Formula	Symmetry	Case	Theory	Remark	Result	experiment
NaLaPb2O6	I-42m	-	r2SCAN	-	heat of formation -1.78 eV/atom	-
ZnN4H8Br2	C2/m	-1% biaxial strain in the (001) plane	LDA	-	theoretical direct band gap 4.359 eV	-
MgCd3S2Se2	Cm	-	PW91	-	theoretical direct band gap 1.060 eV	-
In2GaP3	Imm2	-	HSE06	-	theoretical direct band gap 1.793 eV	-
TiTa2W3	P2/m	biaxially strained by +2.4% in the (100) plane	PBEsol	-	theoretical VBM–CBM gap 0.00 eV	-
Co2NiCu	Cm	-	PBEsol	-	mass density 9.328 g/cm³; ⟨d_NN⟩ 2.435 Å; cell length a 8.181 Å; b-axis length 2.452 Å; lattice parameter c 4.322 Å; β (conventional cell) 99.61 deg	-
CaPbTi2O6	P4mm	-	revPBE	doubtful: it includes the strain energy of another functional's geometry	heat of formation -2.53 eV/atom	-
ScPb2SbO6	Fm-3m	-	LDA	-	heat of formation -2.24 eV/atom	-
Ag2CuBi	P3m1	pressurized to 2.5 GPa	PET-OMAD-S (machine-learned potential)	-	volume 18.7 Å^3/atom	-
La2WO6	P212121	+2% uniaxial strain along [010]	PBEsol	-	E_strained − E_unstrained 2.142 meV per atom; uniaxial stress σ (positive in tension) 2.539 GPa	-
InAlPAs	P3m1	-	PBE	-	volume 24.9 Å^3/atom	-
SnSi2O6	C222	-	PBE	doubtful	hole conductivity effective mass (directional harmonic mean) 1.884 m0	-
zinc oxide (ZnO)	F-43m	-	r2SCAN	-	theoretical direct band gap 1.118 eV	band gap 3.27 eV (zinc blende)
ordered Ge0.3Si0.7	Cm	-	SevenNet-l3i5 (machine-learned potential)	-	elastic Debye temperature θ_D 437.0 K	-
MgCdZn3O5	R3m	-	PBE	without LO-TO splitting	highest optical phonon frequency at Γ 601 cm-1	-
ordered Si0.5Ge0.5	Pm	-	Tersoff (force field)	-	volume 21.3 Å^3/atom	-
α-lithium nitride	-	under biaxial strain of +3% in the (10-10) plane, other dimensions fixed	PBE0	-	theoretical VBM–CBM gap 2.48 eV	unstrained Li3N (P6/mmm): band gap 2.2 eV (300 K)
WMoN2	Pmm2	-	PBEsol	-	density of states within about 0.2 eV of the Fermi energy 0.502 states/eV per atom; average electron speed at the Fermi level 5.692 10⁵ m/s	-
CaSrZrSnO6	P4/mmm	-	MACE-MPA-0 (machine-learned potential)	-	lowest Γ-point phonon frequency excluding acoustic modes (imaginary reported as negative) -134.7 cm-1	-
cubic sodium tantalate	-	-	PBE	-	cell length a 3.982 Å; mass density 6.624 g/cm³; ⟨d_NN⟩ 2.156 Å; shortest Na–neighbor distance in the first coordination shell 2.816 Å; first-shell Na bond distance (max.) 2.816 Å	a = 3.89 Å (perovskite, cubic perovskite cell); NaTaO3 (Pnma): density 7.127 g/cm³ (single crystal)
TiSiC2	P3m1	biaxially strained by +1% in the (0001) plane	LDA	-	E_strained − E_unstrained 2.801 meV per atom; mean in-plane stress σ_∥ (positive = tensile) 3.898 GPa	-
indium monosulfide (InS)	-	freestanding sheet	LDA	-	electron affinity 4.67 eV	-
NbMoS3Se	-	sheet	PBE	-	cell length a 3.313 Å; b-axis length 5.738 Å; ⟨d_NN⟩ 2.451 Å; vertical distance between the top and bottom atoms 3.268 Å; shortest Nb–neighbor distance in the first coordination shell 2.459 Å; first-shell Nb bond distance (max.) 2.621 Å	-
ordered Mg0.25Zn0.75O	I-42m	under biaxial strain of +2.4% in the (001) plane, other dimensions fixed	AM05	-	theoretical direct band gap 1.307 eV	Mg0.25Zn0.75O (alloy, P63mc): band gap 3.83 eV (film, optical absorption)
Zn5S3Se2	R3m	+1.2% uniaxial strain along [1-100]	LDA	-	average strain perpendicular to the loading direction -0.357 %	-
hexagonal gallium(II) sulfide	-	[1-100] axis strained uniaxially by -0.75%	GLLB-SC	-	theoretical direct band gap 2.893 eV	unstrained GaS (hexagonal, P63/mmc): smallest direct gap 3.05 eV
BiInGa2O6	R3	under +2.4% shear between [1-100] and [0001]	PBE0@PBE	-	theoretical direct band gap 4.300 eV	-
Hf6CN3	Pm	-	RPBE	-	density of states within about 0.2 eV of the Fermi energy 0.459 states/eV per atom	-
Li3NbS4	P-43m	-	MACE-MPA-0 (machine-learned potential)	-	heat of formation -1.15 eV/atom	-
ZrTi2VSi4	Pmm2	-	r2SCAN	-	density of states within about 0.2 eV of the Fermi energy 0.498 states/eV per atom	-
ordered Mg0.5Zn0.5O	P3m1	[0001] axis strained uniaxially by -2%	PBE	-	theoretical direct band gap 1.751 eV	Mg0.5Zn0.5O (alloy, P63mc): band gap 4.5 eV (film)
Cd3BN3	P4/mmm	-	SevenNet-0 (machine-learned potential)	-	G_H 26.64 GPa; polycrystalline Young's modulus (Hill) 73.46 GPa; C11 171.7 GPa; C12 67.94 GPa; C13 65.70 GPa; C33 166.4 GPa	-